Simulation summary

MgV2O4 [I4_1/amd, tetragonal] was studied in r²SCAN, where its calculated band-gap energy equals 0.0 eV.

InAlN2 [P-6m2, hexagonal] (constrained to the ScAlN2 lattice) was studied in r²SCAN, where its calculated band-gap energy equals 1.3 eV. Experiment gives Al0.5In0.5N (alloy, wurtzite, P63mc) an optical gap of 2.56 eV (film, sputtered on sapphire, degenerate n-type 10^20-10^21 cm-3, Burstein-Moss shifted).

CoNi3Ge4 [Pm, monoclinic] (biaxially strained by -2.4% in the (001) plane) was studied in GGA-PBE, where its calculated band-gap energy equals 0.0 eV.

SnSiO4 [P-6m2, hexagonal] was studied in GW (G0W0 from PBE), where its calculated band-gap energy equals 5.6 eV.

Within HSE06@PBE, TlSe-type KInS2 [I4/mcm] is found to have a calculated band-gap energy of 3.2 eV.

MgZn2O3 [Cmc2_1, orthorhombic] (strained +3% in shear between [010] and [100]) was studied in HSE06@PBE, where its calculated band-gap energy equals 3.6 eV. Experiment gives MgZn2O3 (alloy, P63mc) a band gap of 3.99 eV (film, optical transmission).

Within HSE06@PBE, SnGeSi2O8 [Pm, monoclinic] is found to have a calculated band-gap energy of 3.8 eV.

Within LDA, molybdenum sulfide selenide [P-3m1, trigonal] (biaxially strained by +2.4% in the (0001) plane) is found to have a calculated band-gap energy of 0.4 eV. Experimentally, MoSeS (P3m1) has an optical gap of 1.68 eV (film, 1 layer, photoluminescence).

BeS2 [Cccm] (+4.5% biaxial strain in the (001) plane) was studied in GGA-PBEsol, where its calculated band-gap energy equals 1.0 eV.

Pt4GeSi3 [Pm] was studied in MS2, where its calculated band-gap energy equals 0.0 eV.

Within GGA-PBEsol, GeSi4C5 [R3m, rhombohedral] (constrained to the SnSi4C5 lattice) is found to have a calculated band-gap energy of 1.2 eV.

An isolated sheet of HfZrSe4 (uniaxially strained in-plane by -2.4%, normal to a shortest lattice vector) was studied in HSEsol, where its calculated band-gap energy equals 0.7 eV.